With HSE, we obtain for intermetallic Zr2Co2Ni in #71 (remark: doubtful: it relaxed to a cell whose proportions differ from the given one's by over 8%) a volume per atom of 15.0 Å3/atom.
With r²SCAN, we obtain for ordered Sr0.5Ca0.5F2 in #123 (1/1 superlattice) a volumetric mass density of 3.813 g/cc, an average nearest-neighbor distance of 2.407 Å, an a-axis lattice constant of 3.964 Å, a c-axis length of 5.646 Å, a mean Ca–neighbor distance (8 nearest neighbors) of 2.393 Å and a mean Sr–neighbor distance (8 nearest neighbors) of 2.474 Å.
Calculations on ordered Cd0.5Zn0.5S in #31 with r2SCAN+D3(BJ) (remark: without LO-TO splitting) yield a highest Γ-point phonon frequency of 328 cm-1.
With r²SCAN, we obtain for intermetallic YNiAuZn in #160 an a-axis lattice constant of 4.277 Å, a c-axis length of 13.87 Å, a volumetric mass density of 9.295 g/cc, an average nearest-neighbor distance of 2.614 Å, a minimum first-shell distance around Ni of 2.476 Å and a longest center-to-vertex distance in the Ni coordination polyhedron of 3.039 Å.
With r2SCANh, we obtain for Si3GeO8 in Pmmm a computed direct gap Eg,dir of 5.954 eV.
Calculations on Hf3ZrCN3 in #221 (ε_biax = +0.8% in the (110) plane) with r²SCAN yield a volumetric mass density of 11.71 g/cc, an average nearest-neighbor distance of 2.289 Å, a minimum first-shell distance around Hf of 2.289 Å, a longest center-to-vertex distance in the Hf coordination polyhedron of 2.303 Å and a perpendicular strain ε⊥ along the (110) normal of -0.452 %.
With TM, we obtain for the barium aluminum zirconium oxide BaAl2ZrO6 in #164 (constrained to the PbAl2ZrO6 lattice) a computed band gap of 1.90 eV.
Calculations on the potassium chloride KCl in #194 with PET-OMat-S (machine-learned potential) yield a lowest ω_opt(Γ) (< 0 if imaginary) of 58.24 cm-1.
With GGA-PBEsol, we obtain for intermetallic Ti3MoIn2 in #123 (remark: doubtful) a c-axis Drude plasma frequency of 1.941 eV and a ρ0λ along c of 24.70 10⁻¹⁶ Ω m².
With r2SCAN+rVV10, we obtain for intermetallic La2RhNi2 in #71 a ΔHf of -0.44 eV/atom.
Calculations on the strontium titanium fluoride SrTiF5 in #15 with GGA-PBEsol (remark: doubtful: the gap is so narrow that the bands may be crossed or inverted) yield a computed band gap of 0.13 eV.
Calculations on intermetallic Y6AlSn in #123 (constrained to the Sc6AlSn lattice) with r²SCAN yield a room-temperature resistivity of 55.5 micro-ohm cm.
With GGA-PBEsol, we obtain for CaSO4 in #63 a Debye temperature (elastic) of 430.0 K.
Calculations on intermetallic PdIn2 in #140 with r²SCAN yield a ΔHf of -0.44 eV/atom.
Calculations on HgIn4As4Se in #160 (constrained to the HgIn4As4S lattice) with r²SCAN (remark: without LO-TO splitting) yield a highest Γ-point phonon frequency of 232 cm-1.
With DFT-LDA, we obtain for Zn3SeTe2 in #44 a mh* (harmonic average over directions) of 0.168 m₀.
With GGA-PBEsol, we obtain for the cesium lutetium sulfide CsLuS2 in #166 a computed band gap of 1.85 eV.
Calculations on intermetallic MgTaPt2 in #123 with PET-MAD-S 1.6 (machine-learned potential) yield a lowest ω_opt(Γ) (< 0 if imaginary) of 83.90 cm-1.
Calculations on the lutetium palladium germanide LuPd2Ge2 in #139 with SevenNet-l3i5 (machine-learned potential) yield a ΔHf of -0.73 eV/atom.
With vdW-DF2, we obtain for the zirconium vanadium bromide ZrVBr6 in #162 (external pressure of 3 GPa) a total magnetic moment per atom of 0.00 μB/atom.
Calculations on the tantalum fluoride TaF4 in #139 (ε_biax = -1% in the (001) plane) with r2SCAN+rVV10+SOC yield a computed band gap of 0.00 eV.
Calculations on intermetallic ScHgGaAl in #47 with HSE yield a computed band gap of 0.00 eV.
Experimentally, CdO (Fm-3m) has a volume of 12.95 Å³/atom (diffraction). Calculations on wurtzite CdO in P63mc with HISS yield a volume per atom of 16.0 Å3/atom.
Calculations on the silver mercury gallium selenide AgHg2GaSe4 in #121 with revM11 yield a computed direct gap Eg,dir of 4.570 eV.
Calculations on LaCuSb in P63/mmc with r²SCAN yield a volumetric mass density of 7.232 g/cc, an average nearest-neighbor distance of 2.817 Å, an a-axis lattice constant of 4.398 Å, a c-axis length of 8.890 Å and a mean bond length between the Cu site and its 3 nearest neighbours of 2.539 Å.
Calculations on KBrI2 in P63/mmc with DFT-LDA yield an ε∞ (isotropic average) of 4.113 and a n∞ (orientational average) of 2.028.
Calculations on ordered ScTe0.5S0.5 in #160 with r2SCAN+D3(BJ)-ATM yield a volume per atom of 20.8 Å3/atom.
With r²SCAN, we obtain for Cs2YbCl4 in I4/mmm (remark: without LO-TO splitting) a highest Γ-point phonon frequency of 247 cm-1.
With GGA-PBEsol, we obtain for BaInGeH in #156 a Debye temperature (elastic) of 273.4 K.
With optB86b-vdW, we obtain for Cr3Si-type Mo3Si (constrained to the Ti3Si lattice) a density of states N(E) averaged over approximately EF ± 0.2 eV of 0.532 states/eV per atom.
With MACE-MPA-0 (machine-learned potential), we obtain for intermetallic Ti2IrAg in #123 (remark: without LO-TO splitting) a highest Γ-point phonon frequency of 255 cm-1.
Calculations on intermetallic RuPtGa2 in #123 with DFT-LDA yield a density of states N(E) averaged over approximately EF ± 0.2 eV of 0.289 states/eV per atom and a Fermi velocity averaged over the Fermi surface of 5.583 10⁵ m/s.